First-principles data

* CaCoNiGe2 [I-4m2]: DFT (PBEsol) net spin moment 0.15 μB/atom
* FeAlSn [I4mm], on the lattice of FeAlGe: DFT (PBEsol) net spin moment 0.27 μB/atom
* Ag2RuBr6 [R-3]: DFT (PBEsol) net spin moment 0.22 μB/atom
* CuNiO2 [C2/m], spins parallel: BEEF-vdW net spin moment 0.25 μB/atom
* MgMnRh2 [Fm-3m]: HSE06 hybrid DFT (remark: not the ground state) net spin moment 1.15 μB/atom
* GdSiO [R-3m]: HSE06 hybrid DFT net spin moment 2.33 μB/atom
* C6H8Cl6Cu2N4 [P-1], -2.4% biaxial strain in the (001) plane, other dimensions held: r²SCAN+D3(BJ) (remark: not the ground state) net spin moment 0.08 μB/atom
* Co4Au5 [I4/mmm], spins ferromagnetic: DFT (PBEsol) net spin moment 0.81 μB/atom
* Co2Si (dicobalt silicide) [Fm-3m]: DFT (PBEsol) net spin moment 0.14 μB/atom
* Rb2NaMnH6 [P-3m1]: BLYP net spin moment 0.20 μB/atom
* MnGaGe [P4/nmm], spins alternating (100) planes: r2SCAN meta-GGA net spin moment 0.00 μB/atom; vs observed: MnGaGe (P4/nmm): net moment 0.553 μB/atom (at 4.2 K, from the saturation magnetisation)
* Sr2Fe2OSe2F2 [I4/mmm], spins alternating (101) planes: r2SCAN meta-GGA net spin moment 0.00 μB/atom